Computed values

We ran optB88-vdW on Bi<sub>2</sub>Pb<sub>2</sub>S<sub>3</sub>Po<sub>2</sub> (P-3m1, No. 164) and found that its theoretical direct band gap is 0.290 eV. When YbBr<sub>2</sub> (ytterbium dibromide) (P-3m1, No. 164) is calculated with r2SCAN+D3(BJ) (remark: doubtful: two programs disagree under rVV10), the theoretical direct band gap is 1.056 eV. We ran evGW0@PBEsol on CdBaAsF (P4/nmm, No. 129) and found that its theoretical direct band gap is 1.655 eV. When stannite-type ZnCu<sub>2</sub>SiTe<sub>4</sub> is calculated with GW (G0W0@r2SCAN), the theoretical direct band gap is 1.024 eV. In experiments on it, the band gap is 1.47 eV (stannite, 300 K, direct). When GaAlAu<sub>2</sub>Se<sub>4</sub> (I222, No. 23) is calculated with GW (G0W0@HSE06), the theoretical direct band gap is 1.721 eV. When Al<sub>2</sub>BiLaO<sub>6</sub> (P4/mmm, No. 123) (on the lattice of LaLuAl2O6) is calculated with SCAN, the theoretical direct band gap is 3.789 eV. We ran BLYP on In<sub>6</sub>S<sub>7</sub> (hexaindium heptasulfide) (P2<sub>1</sub>/m, No. 11) (+1.5% biaxial strain in the (001) plane, other dimensions held) and found that its theoretical direct band gap is 0.495 eV. As measured, unstrained In6S7 (P21/m) has a band gap of 0.93 eV (optical band-edge spectroscopy). When AgInSe<sub>2</sub> (AISe) (P4<sub>2</sub>/m, No. 84) (-0.5% uniaxial strain along [100]) is calculated with PBEsol, the theoretical direct band gap is 2.446 eV. Experiment gives unstrained AgInSe2 (chalcopyrite, I-42d) a band gap of 1.24 eV (300 K). We ran r2SCANh on WMo<sub>3</sub>Te<sub>8</sub> (Imm2, No. 44) and found that its theoretical direct band gap is 1.450 eV. When Sn<sub>2</sub>MgI<sub>6</sub> (C2/m, No. 12) is calculated with HSE06, the theoretical direct band gap is 2.889 eV and the direction-averaged hole mass m<sub>h</sub> (harmonic mean) is 1.005 m_e. When SrTiO<sub>3</sub> (strontium titanium trioxide) (I4/m, No. 87) is calculated with PBEsol, the theoretical direct band gap is 2.953 eV. In the lab, SrTiO3 (cubic perovskite, Pm-3m) shows a smallest direct gap of 3.75 eV (Γ-Γ). We ran LDA on CsSbSeTe (R3m, No. 160) and found that its theoretical direct band gap is 1.281 eV. We ran HSE06 on Hg<sub>2</sub>Mg<sub>3</sub>SeTe<sub>4</sub> (R3m, No. 160) (-2% biaxial strain in the (0001) plane) and found that its theoretical direct band gap is 1.193 eV, its energy difference ΔE with respect to the unstrained lattice is 6.381 meV per atom and its mean in-plane normal stress in the tension-positive convention is -1.575 GPa. When Ag<sub>2</sub>SiS<sub>3</sub> (P2<sub>1</sub>/c, No. 14) is calculated with ωB97X, the theoretical direct band gap is 7.512 eV. We ran rMS-RPBEl on Nb<sub>3</sub>TaGa<sub>4</sub>O<sub>16</sub> (C2, No. 5) (-3.6% uniaxial strain along [001]) and found that its theoretical direct band gap is 3.579 eV. When Cu2B2SSe3 (P1) is calculated with HSE06, the theoretical direct band gap is 2.413 eV. When TiCdK<sub>2</sub>O<sub>4</sub> (I-4, No. 82) is calculated with DD-r2SCANH, the theoretical direct band gap is 6.580 eV. We ran HSE06 on VSc<sub>2</sub>AsO<sub>8</sub> (I-4, No. 82) (-1% uniaxial strain along [001]) and found that its theoretical direct band gap is 4.338 eV, its direction-averaged hole mass m<sub>h</sub> (harmonic mean) is 2.444 m_e, its energy difference ΔE with respect to the unstrained lattice is 0.704 meV per atom and its σ (uniaxial, tension positive) is -1.920 GPa. We ran PBE0 on Pb<sub>5</sub>GeO<sub>8</sub> (P-1, No. 2) and found that its theoretical direct band gap is 4.146 eV and its median optical transition energy is 7.291 eV. We ran HSE06+D3 on Sn<sub>4</sub>GeS<sub>4</sub>Se<sub>6</sub> (P3m1, No. 156) (+3.6% uniaxial strain along [0001]) and found that its theoretical direct band gap is 1.057 eV, its energy difference ΔE with respect to the unstrained lattice is 1.246 meV per atom and its σ (uniaxial, tension positive) is 0.492 GPa. We ran HSE06 on Pb<sub>3</sub>P<sub>2</sub>Se<sub>6</sub> (P-3, No. 147) (+2% uniaxial strain along [1-100]) and found that its theoretical direct band gap is 1.854 eV, its energy difference ΔE with respect to the unstrained lattice is 0.846 meV per atom and its σ (uniaxial, tension positive) is 0.467 GPa. When SnTeS<sub>4</sub> (P2/m, No. 10) (+3% shear strain between [100] and [010]) is calculated with rev-vdW-DF2, the theoretical direct band gap is 1.151 eV. We ran GW (G0W0@HSE06) on COSe (R3m) (on the lattice of COS) and found that its theoretical direct band gap is 7.792 eV. When PbCN<sub>2</sub> (lead carbodiimide) (P6<sub>3</sub>/mmc, No. 194) (on the lattice of SnCN2) is calculated with HSEsol, the theoretical direct band gap is 2.749 eV. We ran HSE06 on Hg<sub>2</sub>CdMgS<sub>4</sub> (Pmm2, No. 25) and found that its theoretical direct band gap is 1.649 eV. When SnZrLaKO<sub>6</sub> (I-4, No. 82) (+2% biaxial strain in the (110) plane, other dimensions held) is calculated with HSE06@PBE, the theoretical direct band gap is 5.499 eV. When B2AsSb (R3m) (on the lattice of B2PSb) is calculated with HSE06, the theoretical direct band gap is 2.201 eV. When BiSF (P3m1, No. 156) is calculated with HSE06+D3(BJ), the theoretical direct band gap is 2.214 eV. We ran DD-RSH-CAM on C<sub>20</sub>H<sub>14</sub>N<sub>2</sub> (P-1, No. 2) and found that its theoretical direct band gap is 4.049 eV. We ran HSE06 on tetragonal Ca1 Mo1 Se4 (I41/a) and found that its theoretical direct band gap is 0.845 eV and its direction-averaged hole mass m<sub>h</sub> (harmonic mean) is 0.900 m_e. When CaH<sub>2</sub>Te<sub>2</sub> (P-3m1, No. 164) is calculated with HSE06, the theoretical direct band gap is 3.229 eV. When ScB<sub>3</sub>N<sub>4</sub> (Amm2, No. 38) is calculated with MS2, the theoretical direct band gap is 2.632 eV.